Within HSEsol, W2Cr2CN3 (space group P-6m2) is found to have a density of states within about 0.4 eV of the Fermi level of 0.426 states/eV per atom.

An Ag(Ni) center in cubic NiRh3 (space group Pm-3m, No. 221) (1 out of 8) was studied in HSE06, where its density of states within about 0.4 eV of the Fermi level equals 0.688 states/eV per atom, its spin polarisation near the Fermi level equals -21.52 % and its largest spin moment on one atom equals 1.217 μB.

Within r2SCAN, tetragonal Nb4Si4Bi3Sb (space group I4mm, No. 107) is found to have a density of states within about 0.4 eV of the Fermi level of 0.264 states/eV per atom and an energy of mixing from NbSiSb and NbSiBi in the P4/nmm structure of 6.687 meV/atom.

A neutral Se-on-Te antisite in Pt3S2Se2Te2 (space group C2/m) (27-atom cell) was studied in optB88-vdW, where its density of states within about 0.4 eV of the Fermi level equals 0.241 states/eV per atom.

Within r2SCAN, S substituting for Se (site 1 of 3) in Sc8As3Se4 (space group C2/m) (25% S) is found to have a density of states within about 0.4 eV of the Fermi level of 0.462 states/eV per atom.

Within HISS, IrCo3Te8 (space group C2/m) is found to have a density of states within about 0.4 eV of the Fermi level of 0.345 states/eV per atom.

Within TASK, a neutral Pd vacancy (12-fold site) in La2Pd5Ge2 (space group P4/mmm) (36-atom cell) is found to have a density of states within about 0.4 eV of the Fermi level of 0.407 states/eV per atom.

Within vdW-DF2, an Al(Sn) center in hexagonal Sn3Ti5 (space group P6_3/mcm, No. 193) (1 out of 12) is found to have a density of states within about 0.4 eV of the Fermi level of 0.957 states/eV per atom.

Within HISS, a Sn(Au) center in purple plague (AuAl2) (space group Fm-3m, No. 225) (1 out of 16) (remark: doubtful) is found to have a density of states within about 0.4 eV of the Fermi level of 0.251 states/eV per atom.

Within MS1, Ta3V3Si2 (space group R32) is found to have a density of states within about 0.4 eV of the Fermi level of 1.072 states/eV per atom and an energy of mixing from V3Si and Ta3Si in the Pm-3n structure of 25.28 meV/atom.

Within r2SCAN+rVV10, a V(Mn)^0 center in tetragonal SnCo2Mn (space group P4/mmm, No. 123) (cell size N_atoms = 32) is found to have a density of states within about 0.4 eV of the Fermi level of 0.769 states/eV per atom, a spin polarisation near the Fermi level of -29.63 %, a net spin moment of the cell of 40.81 μB and a largest spin moment on one atom of 3.582 μB.

Within r2SCAN+SOC, Sn substituting for In (site 3 of 3) in Au5Ag6In3 (space group P3m1) (11.1% Sn) is found to have a density of states within about 0.4 eV of the Fermi level of 0.284 states/eV per atom.

A Mg(Ir)^0 center (site 2 of 2) in trigonal ZnIr2Mg3Si2 (space group P3m1, No. 156) (cell size N_atoms = 32) was studied in r2SCAN, where its density of states within about 0.4 eV of the Fermi level equals 0.189 states/eV per atom.

Within rVV10, trigonal SnMo3S7Te (space group P3m1, No. 156) is found to have a density of states within about 0.4 eV of the Fermi level of 0.119 states/eV per atom.

Lu substituting for Sc (14-fold site) in Mg5Sc3 (space group Cmmm) (1 in 12) was studied in r2SCAN, where its density of states within about 0.4 eV of the Fermi level equals 0.786 states/eV per atom.

Within r2SCAN, a neutral Hf vacancy (next to 6 Hf, 1 Mn and 7 Zn) in Hf6MnZn5 (space group Immm) (24-atom cell) is found to have a density of states within about 0.4 eV of the Fermi level of 0.594 states/eV per atom.

Within LDA, rhombohedral Ru7Mo3Ti3 (space group R3m, No. 160) is found to have a density of states within about 0.4 eV of the Fermi level of 1.240 states/eV per atom.

Within r2SCAN+SOC, a Mg(Bi)^0 center in cubic Bi3Mg4 (space group I-43d, No. 220) (cell size N_atoms = 28) is found to have a density of states within about 0.4 eV of the Fermi level of 0.299 states/eV per atom.

Within r2SCAN, a neutral W-on-Ta antisite (site 3 of 3) in Ta5WAl2C4 (space group P-3m1) (48-atom cell) is found to have a density of states within about 0.4 eV of the Fermi level of 0.320 states/eV per atom.

Within PBEsol, a Fe(Mo) center (site 2 of 2) in hexagonal Ru5Mo3 (space group P-6m2, No. 187) (dopant: Fe, 8.33%) is found to have a density of states within about 0.4 eV of the Fermi level of 0.941 states/eV per atom.

Within PBEsol, a V(N)^0 center in trigonal Ti6CN (space group P-31c, No. 163) (cell size N_atoms = 48) is found to have a density of states within about 0.4 eV of the Fermi level of 0.979 states/eV per atom.

A Fe(Al) center in cubic Al2La6NO (space group Fm-3m, No. 225) (1 out of 8) was studied in r2SCAN (remark: doubtful: the run may have ended in a false, metastable or unconverged electronic or spin state), where its density of states within about 0.4 eV of the Fermi level equals 0.646 states/eV per atom, its spin polarisation near the Fermi level equals -8.23 %, its net spin moment of the cell equals 1.759 μB and its largest spin moment on one atom equals 3.349 μB.

Within optPBE-vdW, Br substituting for Te in 1T-SiTe2 (space group P-3m1) (1 in 18) is found to have a density of states within about 0.4 eV of the Fermi level of 0.451 states/eV per atom.

rhombohedral AlMn3Sc2 (space group R-3m, No. 166) was studied in mBEEF, where its density of states within about 0.4 eV of the Fermi level equals 0.805 states/eV per atom.

Within PBEsol, a B(S) center in hexagonal dihafnium sulfide (Hf2S) (space group P6_3/mmc, No. 194) (1 out of 8) is found to have a density of states within about 0.4 eV of the Fermi level of 0.488 states/eV per atom.

Fe3PbGe2 (space group P6/mmm) was studied in PBEsol+SOC, where its density of states within about 0.4 eV of the Fermi level equals 1.071 states/eV per atom, its largest spin moment on one atom equals 1.231 μB and its largest orbital moment on one atom, in size equals 0.042 μB.

trigonal Zn4Pd2Pt3 (space group P-3m1, No. 164) was studied in TM, where its density of states within about 0.4 eV of the Fermi level equals 0.314 states/eV per atom.

Co (space group Fm-3m) was studied in HISS, where its density of states within about 0.4 eV of the Fermi level equals 0.428 states/eV per atom, its spin polarisation near the Fermi level equals -59.22 % and its largest spin moment on one atom equals 1.879 μB. In the lab, Co (cubic close-packed (fcc), nanocrystalline, Fm-3m) shows an ordered moment of 1.8 μB (film, 21.6 nm, for Co, 300 K, SQUID magnetometry).

Within HSE06, Ba3Ir4Ge4 (space group I-42m) is found to have a density of states within about 0.4 eV of the Fermi level of 0.446 states/eV per atom.

A V(Y)^0 center (site 3 of 3) in triclinic Y5CS5 (space group P-1, No. 2) (cell size N_atoms = 33) was studied in LDA, where its density of states within about 0.4 eV of the Fermi level equals 0.059 states/eV per atom.

A V(Al)^0 center (next to 4 Ag and 8 Al) in tetragonal Al2AgTi (space group P4mm, No. 99) (cell size N_atoms = 32) was studied in r2SCAN+D3(BJ)-ATM, where its density of states within about 0.4 eV of the Fermi level equals 0.520 states/eV per atom.

Within optB88-vdW, a Ca(Ba) center in trigonal barium disilicide (space group P-3m1, No. 164) (dopant: Ca, 16.7%) is found to have a density of states within about 0.4 eV of the Fermi level of 0.199 states/eV per atom.